- β-lead difluoride: SCAN cell volume per atom 17.2 Å³ per atom; vs expt.: volume 17.38 Å³/atom (diffraction)
- Ba$_5$In$_4$Te$_4$S$_7$ in Imm2: DFT (PBE) theoretical bandgap 1.22 eV; vs expt.: band gap 2.13 eV (optical absorption edge)